Crystal & Space group & Case & lab value & Method & Remark & Bulk modulus [GPa] \\
\hline
vanadium platinum silicide VPtSi & F-43m & fixed VCoSi cell & - & GGA-PBEsol & - & 424 \\
ordered Mg0.75Cd0.25O & C2/m & - & - & MACE-MPA-0 (machine-learned potential) & - & 138 \\
strontium magnesium oxide SrMgO2 & P4/mmm & - & - & GGA-PBEsol & - & 112 \\
B2 CaPd & - & - & - & PET-MAD-S 1.6 (machine-learned potential) & - & 63 \\
Hf4CN3 & Pm-3m & 7.5 GPa & - & PET-OMat-S (machine-learned potential) & - & 279 \\
vanadium zirconium carbide VZrC2 & P4/mmm & fixed HfZrC2 cell & - & MACE-MPA-0 (machine-learned potential) & - & 112 \\
lithium molybdenum oxide Li4MoO4 & I4/m & - & - & PET-OMat-S (machine-learned potential) & - & 74 \\
Ti-Co-Al compound TiCoAl & P3m1 & - & - & EAM (force field) & doubtful: it relaxed to a cell whose proportions differ from the given one's by over 8% & 102 \\
BC8 Si & - & - & bulk modulus 117 GPa (Si-III (bc8), pressure derivative fixed at 5, compression) & GGA-PBEsol & - & 92 \\
hcp Cu & P6_3/mmc & - & Cu (phase not stated): bulk modulus 137 GPa (measurement temperature between 1 and 300 K) & GGA-PBEsol & - & 168 \\
Zr4ZnAlC2 & P-6m2 & - & - & PET-OMat-S (machine-learned potential) & - & 108 \\
yttrium scandium aluminum nitride YScAlN3 & Cmmm & - & - & PET-OMat-S (machine-learned potential) & - & 160 \\
TiSiO4 & Cmmm & - & - & SevenNet-0 (machine-learned potential) & - & 240 \\
strontium hafnium ruthenium oxide Sr3HfRuO7 & I4mm & - & - & MACE-MPA-0 (machine-learned potential) & - & 136 \\
ordered Hg0.5Mg0.5Se0.5Te0.5 & P4/mmm & - & - & PET-OMat-S (machine-learned potential) & - & 51 \\
Al3PSb2 & Imm2 & fixed Ga3PSb2 cell & - & PET-OMat-S (machine-learned potential) & - & 58 \\
HfSiC2 & P6_3mc & - & - & MACE-MPA-0 (machine-learned potential) & doubtful: it relaxed to a cell whose proportions differ from the given one's by over 8% & 154 \\
ordered Ga0.5Al0.5Sb & P3m1 & - & - & r²SCAN & - & 54 \\
Te & P4/mmm & - & Te (trigonal, P3121): bulk modulus 22 GPa & PET-OMAD-S (machine-learned potential) & - & 50 \\
GaIn2AsSb2 & Imm2 & - & - & PET-OMAD-S+D3(BJ) (machine-learned potential) & - & 52 \\
palladium silicide PdSi4 & Ccce & - & - & GGA-PBEsol & - & 133 \\
β-Ag2Te & P21/c & - & bulk modulus 66.48 GPa (monoclinic beta-Ag2Te, powder, 300 K, high-pressure XRD) & GGA-PBEsol & - & 71 \\
barium zirconium tantalum oxide Ba2ZrTaO6 & P4/mmm & - & - & MACE-MPA-0 (machine-learned potential) & - & 149 \\
copper tin oxide CuSnO2 & P4mm & - & - & optB88-vdW & doubtful: it relaxed to a cell whose proportions differ from the given one's by over 8% & 44 \\
ordered CsGe0.5Sn0.5I3 & P4/m & - & - & PET-OMat-S (machine-learned potential) & - & 16 \\
Mg3Sn3S5Se & P3m1 & - & - & PET-OMAD-S (machine-learned potential) & - & 64 \\
rock-salt LaSe & - & - & bulk modulus 74 GPa & DFT-LDA & - & 84 \\
molybdenum carbide Mo6C5 & C2/m & - & - & PET-OMat-S (machine-learned potential) & - & 314 \\
silver indium bismuth antimonide Ag3In3BiSb & Pm & - & - & PET-MAD-S 1.6 (machine-learned potential) & - & 51 \\
TlLuTe2 & R-3m & on the lattice of TlSbTe2 & - & PET-OMat-S (machine-learned potential) & - & 29 \\
gamma-ZnCl2 & - & - & ZnCl2 (distorted CdI2 type): bulk modulus 45 GPa (high-pressure form) & revPBE+D3(BJ) & - & 21 \\
antiperovskite Sc3InN & Pm-3m & - & - & MACE-MPA-0 (machine-learned potential) & - & 101 \\